Benchmark for C24H12F6 (P-1)

Volume
- calculated, rVV10: 10.16 Å³/atom
- measured: 11.04 Å³/atom (293 K, diffraction)